Calculated properties

Q: What does DFT (r2SCAN) give for Y2RhGa3 (P6_3/mmc)?
A: The volume-normalised absorption cross-section of a small spherical particle in water over 400–700 nm is 12 μm²/μm³ and the volume-normalised absorption cross-section of a small spherical particle in water over 700–1350 nm is 4.8 μm²/μm³.

Task: estimate the DFT (r2SCAN) result for gallium nitride (P4_2/mnm).
Answer: density-of-states mass of conduction electrons 0.20 m0, effective density of states in the conduction band at room temperature 2.2e+18 cm⁻³, energy separation to the next conduction band 2.86 eV, hole mass 1.3 m0, hole density-of-states effective mass 2.7 m0 and effective DOS Nv (T = 300 K) 1.1e+20 cm⁻³
In the lab, GaN (phase not stated) shows a hole mass of 0.6 m_e (4 K).

Task: estimate the hybrid DFT (HSE06) result for CoOBr2 (Immm).
Answer: maximum absolute local magnetic moment on Co (atomic-sphere integration) 2.40 Bohr magnetons, maximum absolute local magnetic moment on O (atomic-sphere integration) 0.50 Bohr magnetons and maximum absolute local magnetic moment on Br (atomic-sphere integration) 0.29 Bohr magnetons

Q: What does r²SCAN+U give for BaCaCuO3 (C2/m)?
A: The average partial charge on barium by Bader partitioning is 1.48 e, the average partial charge on calcium by Bader partitioning is 1.57 e, the average partial charge on copper by Bader partitioning is 0.95 e and the average partial charge on oxygen by Bader partitioning is -1.34 e.

Task: estimate the r²SCAN+rVV10 result for Cs2RbTl2Br7 (I4/mmm).
Answer: unscreened plasma frequency 2.25 eV, RMS Fermi velocity 6.50 ×10⁵ m/s, λ × ρ0 64.9 ×10⁻¹⁶ Ω m², ħω_p,min 0.06 eV, plasma frequency along the direction where it is highest 2.76 eV and resistivity × MFP along the best axis 43.3 ×10⁻¹⁶ Ω m²

Task: estimate the DFT (r2SCAN) result for UFe2Si2 (I4/mmm).
Answer: magnetisation μ0M 0.32 T and spin polarization at the Fermi level -21 %

Q: What does DFT (r2SCAN) give for Co2CrGa Heusler alloy?
A: The atomic volume is 11 Å³ per atom.
Experimentally, Co2CrGa (Fm-3m) has a volume of 12.23 Å³/atom (diffraction).

Task: estimate the r²SCAN+rVV10 result for InGaSeS (P3m1).
Answer: Se 4p electron count per atom (filled states) 4.4, centre of gravity of the occupied Se 4p states with respect to the top of the valence band -2.61 eV, S 3p electron count per atom (filled states) 4.5 and centre of gravity of the occupied S 3p states with respect to the top of the valence band -3.51 eV

Task: estimate the DFT (r2SCAN) result for ZrCr2 (Cmcm).
Answer: unscreened plasma frequency 2.22 eV, RMS Fermi velocity 2.12 ×10⁵ m/s, λ × ρ0 22.5 ×10⁻¹⁶ Ω m², ħω_p,min 2.10 eV, plasma frequency along the direction where it is highest 2.39 eV and resistivity × MFP along the best axis 19.5 ×10⁻¹⁶ Ω m²

Q: What does DFT (r2SCAN) give for TmCu2Ge2 (I4/mmm)?
A: The CIE L* is 75, the colour parameter a* is 4, the CIE 1976 b* coordinate is 1 and the C* is 4.

Task: estimate the DFT (r2SCAN) result for TiTa2Nb (F-43m).
Answer: R(450 nm) 47 %, R(550 nm) 44 %, R(633 nm) 49 % and R(650 nm) 52 %

Q: What does r²SCAN+U give for MnP4O12 (Pbcn)?
A: The heat of formation is -2.2 eV/atom.

Q: What does r²SCAN+rVV10 give for NaBa4Ge3S10Cl (P6_3)?
A: The hole effective mass in the ab plane is 3.8 m0 and the effective hole mass along the crystallographic c axis is 10 m0.

Task: estimate the r²SCAN+rVV10 result for C14H15BrINO2 (P-1).
Answer: C 2p electron count per atom (filled states) 2.8, centre of gravity of the occupied C 2p states with respect to the top of the valence band -5.44 eV, H 1s electron count per atom (filled states) 0.7, centre of gravity of the occupied H 1s states with respect to the top of the valence band -5.95 eV, O 2p electron count per atom (filled states) 4.5 and centre of gravity of the occupied O 2p states with respect to the top of the valence band -4.45 eV

Task: estimate the r²SCAN+rVV10 result for C15H13F (Cc).
Answer: elastic modulus c46 -1.7 GPa

Q: What does DFT (r2SCAN) give for Ca3Ru4Ga4 (I-43m)?
A: The real part ε1 of the complex permittivity for 633 nm light is -7.2 and the ε″(633 nm) is 13.